Simulation summary

compound & symmetry & system & functional & remark & result & measured \\
\hline
Cs$_2$Te$_3$ & Cmc2$_1$ & -1% [100] uniaxial strain & r2SCAN & - & maximum first-shell Cs–neighbour separation r$_{max}$ 4.167 Å; mean ε$_{trans}$ 0.297 % & - \\
ZnO & P3m1 & - & rigid-ion Morse (force field) & - & cell volume per atom 12 Å^3/atom & ZnO (P63mc): volume 11.90 Å³/atom (298 K, diffraction) \\
Nb$_2$CoIr & Pmn2$_1$ & -4.5% (010) biaxial strain, out-of-plane dimension fixed & r2SCAN & - & average nearest-neighbour interatomic distance 2.492 Å; distance from iridium to the closest atom in its first coordination shell 2.532 Å; maximum first-shell Ir–neighbour separation r$_{max}$ 3.438 Å & - \\
Ba$_3$SrNb$_2$O$_9$ & P$\bar{3}$m1 & -1.2% [11$\bar{2}$0] uniaxial strain & MS-PBEl & doubtful & hole effective mass m$_h$* harmonically averaged over directions 1.857 mₑ & - \\
Sn$_2$PtTe$_6$ & P$\bar{3}$m1 & -2.4% biaxial strain parallel to (10$\bar{1}$0) & SOGGA & - & DOS within ~0.2 eV of E$_F$ 0.439 states/eV per atom & - \\
TiZnIn & P6$_3$/mmc & - & r2SCAN+D3(BJ)-ATM & - & DOS within ~0.2 eV of E$_F$ 0.488 states/eV per atom & - \\
Zr2Ir2Al3Ga & Cm & +3% biaxial strain in the (010) plane, other dimensions held & r2SCAN & - & average nearest-neighbour interatomic distance 2.619 Å; distance from gallium to the closest atom in its first coordination shell 2.589 Å; maximum first-shell Ga–neighbour separation r$_{max}$ 3.248 Å & - \\
Mg$_3$Hg$_4$Se$_2$Te$_5$ & R3m & cell parameters taken from Cd$_3$Hg$_4$Se$_2$Te$_5$ & r2SCAN & doubtful: the gap is so narrow that the bands may be crossed or inverted & calculated energy band gap 0.1 eV & - \\
Ba$_2$ScBiO$_6$ & Fm$\bar{3}$m & - & PBEsol & - & minimum optical phonon frequency ω$_{min}$ at the Γ point (imaginary modes negative) -70.71 cm-1 & - \\
Zr2FeIr2CoGa2 & P-4m2 & - & MACE-MPA-0 (machine-learned potential) & - & cell volume per atom 15 Å^3/atom & - \\
H$_2$Ca$_2$O$_3$ & P$\bar{3}$m1 & +0.8% [11$\bar{2}$0] uniaxial strain & r2SCAN+rVV10 & - & calculated energy band gap 4.5 eV & - \\
Sr$_2$CoSbO$_6$ & I4/m & - & PBEsol & not the ground state; without LO-TO splitting & top zone-centre optical mode 591 cm-1 & - \\
Cs$_3$InF$_4$ & R3m & - & SevenNet-l3i5 (machine-learned potential) & - & cell volume per atom 29 Å^3/atom & - \\
AuCl$_3$ & P2$_1$/c & +4.5% [001]/[010] shear strain & PET-OMAD-S+D3(BJ) (machine-learned potential) & - & E$_{strained}$ − E$_{unstrained}$ 1.948 meV per atom; shear stress σ$_s$ 0.599 GPa & - \\
V$_2$PtNi$_3$ & P4/mmm & - & LDA+SOC & - & DOS within ~0.2 eV of E$_F$ 1.222 states/eV per atom & - \\
Ga$_3$Al$_2$N$_3$As$_2$ & Cm & - & SevenNet-l3i5 (machine-learned potential) & without LO-TO splitting & top zone-centre optical mode 560 cm-1 & - \\
In2Al2AsSb3 & Fmm2 & on the lattice of Ga2Al2AsSb3 & r2SCAN & - & calculated energy band gap 1.1 eV & - \\
Cd$_2$GeSe$_4$ & Ama2 & - & PET-OMAD-S (machine-learned potential) & - & formation energy per atom -0.3 eV/atom & - \\
TaP & P$\bar{6}$2m & - & r2SCAN & - & cell volume per atom 18 Å^3/atom & - \\
Co$_5$Ru$_4$ & I4/mmm & cell parameters taken from Co$_5$Pt$_4$ & WC & - & DOS within ~0.2 eV of E$_F$ 1.720 states/eV per atom; spin polarization near the Fermi level -14.07 %; maximum local spin moment 1.466 μ_B & - \\
AuPTe & Cm & +2.4% [010] uniaxial strain & LDA & doubtful: the k-mesh, or the interpolation on it, may be too coarse & DOS within ~0.2 eV of E$_F$ 0.304 states/eV per atom & - \\
C$_8$H$_8$I$_4$ & P2$_1$/c & +1% [010] uniaxial strain & HSE06+D3(BJ) & - & calculated E$_g$ (direct) 3.565 eV; hole effective mass m$_h$* harmonically averaged over directions 1.214 mₑ & - \\
Pt$_5$Ni$_3$ & Cmmm & - & MACE-MPA-0 (machine-learned potential) & - & formation energy per atom -0.1 eV/atom & - \\
cubic WTl$_{2}$Br$_{6}$ & Fm$\bar{3}$m & -3% (111) biaxial strain & r2SCAN & - & calculated energy band gap 0.0 eV & - \\